First-principles data

Crystal  Symmetry  Case  Theory  Remark  Result  experiment
C2 Si1 Ta1  Pm, no. 6  ε_[001] = -2.25%, uniaxial  PBE  -  calculated band gap 0.00 eV  -
rutile HfO2  P42/mnm  -  HSE06  -  calculated smallest direct gap 5.635 eV  HfO2 (monoclinic, P21/c): smallest direct gap = 5.61 eV (powder, 300 K, diffuse reflectance)
Sb2MnFeO6  R3  -  PET-OMat-S (machine-learned potential)  not the ground state; without LO-TO splitting  highest zone-center phonon frequency 605 cm⁻¹  -
PbZnS2  P-6m2  -  HSE06  -  calculated band gap 0.79 eV  -
PdNi3Si4  Pm  -  rSCAN  -  density of states within about 0.2 eV of the Fermi level 0.261 states/eV per atom  -
Cd1 Cr1 S1 Te1  P3m1, no. 156  -  PBEsol  -  density of states within about 0.2 eV of the Fermi level 0.553 states/eV per atom; mean Fermi velocity 3.481 10⁵ m/s; spin polarisation near the Fermi level 1.54 %; largest spin moment on one atom 3.179 μB  -
Al1 Pb1 Y1  Cmcm, no. 63  -  PBEsol  -  density of states within about 0.2 eV of the Fermi level 0.405 states/eV per atom  -
NaSnSb  P63mc  -  PBEsol  -  density 4.704 g/cm³; mean distance to the nearest neighbour 3.011 Å; lattice constant a 4.318 Å; lattice constant c 11.52 Å; mean distance from the Sb site to its 3 nearest neighbours 2.889 Å  -
orthorhombic SiSe2  -  ε_biax = +3% in the (100) plane, all other strains zero  LDA  doubtful: it relaxed to a cell whose proportions differ from the given one's by over 8%; without LO-TO splitting  highest zone-center phonon frequency 494 cm⁻¹  unstrained SiSe2 (bulk chain structure of edge-sharing tetrahedra, Ibam): highest zone-centre phonon = 515 cm⁻¹ (Raman)
Ge1 O8 Si2 W1  Pm, no. 6  -  PBE  -  density 6.624 g/cm³; mean distance to the nearest neighbour 1.828 Å; lattice constant a 4.465 Å; lattice constant b 2.742 Å; lattice constant c 9.024 Å; β of the conventional cell 91.40 °  -
WMo  Cmmm  +2% biaxial strain in the (100) plane  EAM (force field)  -  volume 16.2 Å³ per atom  -
ordered Ba0.5Ca0.5Si2  P-3m1, no. 164  cell parameters taken from BaSrSi4  PBE  -  mean distance to the nearest neighbour 2.712 Å; mean distance from the Ca site to its 6 nearest neighbours 3.104 Å  -
B1 CaS  -  (001)-plane biaxial strain: +1.5%  PBE0  -  calculated smallest direct gap 5.058 eV  unstrained CaS (NaCl type, Fm-3m): smallest direct gap = 5.34 eV (single crystal, 2 K, direct gap at X point)
Al2 Cu1 Ni1  P2/m, no. 10  (001)-plane biaxial strain: -1%  r²SCAN  -  density of states within about 0.2 eV of the Fermi level 0.334 states/eV per atom; mean Fermi velocity 7.177 10⁵ m/s  -
Hf3 O8 Sn1  C222, no. 21  -  LAK  -  volume 14.0 Å³ per atom  -
Ga2AlSb3  P3m1  +2% biaxial strain in the (10-10) plane  PBEsol  -  energy relative to the unstrained cell 7.614 meV/atom; mean in-plane stress, positive in tension 1.995 GPa  -